{"compound": "Al1 As4 In3", "space_group": "Amm2, No. 38", "method": "HISS", "calculated electronic band gap [eV]": 1.3}
{"compound": "Al2 Mo1 Ni1", "space_group": "Cmmm, No. 65", "method": "SG4", "calculated electronic band gap [eV]": 0.0}
{"compound": "Al4 Mo2 Sc1", "space_group": "I4/mmm, No. 139", "method": "DFT (PBEsol)", "calculated electronic band gap [eV]": 0.0}
{"compound": "Mo1 Pd4", "space_group": "I4/m, No. 87", "system": "+1% biaxial strain in the (001) plane", "method": "r²SCAN-L", "calculated electronic band gap [eV]": 0.0}
{"compound": "6H-zinc monosulfide", "space_group": "P6₃mc, No. 186", "system": "at 1.5 GPa", "method": "DFT-LDA", "calculated electronic band gap [eV]": 2.2, "measured": "ZnS (6H, P63mc) at ambient pressure: band gap 3.84 eV"}
{"compound": "Ta3Hg", "space_group": "Pm-3n", "method": "HISS", "calculated electronic band gap [eV]": 0.0}
{"compound": "In5 P1 Sb4", "space_group": "R3m, No. 160", "system": "+1.5% biaxial strain in the (0001) plane", "method": "hybrid DFT (HSE06)", "calculated electronic band gap [eV]": 0.0}
{"compound": "rutile tin(IV) oxide", "system": "+4.5% shear strain between [100] and [001]", "method": "TASK", "calculated electronic band gap [eV]": 2.6, "measured": "unstrained SnO2 (rutile, P42/mnm): band gap 3.8 eV (powder, UV-vis-NIR diffuse reflectance)"}
{"compound": "Ga1 Hf1 V1 Zn1", "space_group": "F222, No. 22", "method": "WC", "calculated electronic band gap [eV]": 0.0}
{"compound": "Au1 Pd2", "space_group": "I4/mmm, No. 139", "method": "HSE12", "calculated electronic band gap [eV]": 0.0}
{"compound": "Fe1 Mn2 Si1", "space_group": "Pmmm, No. 47", "method": "DFT (PBEsol)", "remark": "doubtful", "calculated electronic band gap [eV]": 0.0}
{"compound": "Ta1 Ti1 W2", "space_group": "Fm3̄m, No. 225", "method": "optB88-vdW", "calculated electronic band gap [eV]": 0.0}
{"compound": "Ge1 Zr2", "space_group": "I4/mcm, No. 140", "method": "HISS", "calculated electronic band gap [eV]": 0.0}
{"compound": "Ag1 Ba1 In1 Zn1", "space_group": "R3m, No. 160", "method": "WC", "calculated electronic band gap [eV]": 0.0}
{"compound": "Au2 Rh1 Zn3", "space_group": "P4/mmm, No. 123", "method": "HISS", "calculated electronic band gap [eV]": 0.0}
{"compound": "Ca6 S5 Se1", "space_group": "C2/m, No. 12", "method": "hybrid DFT (HSE06)", "calculated electronic band gap [eV]": 3.3}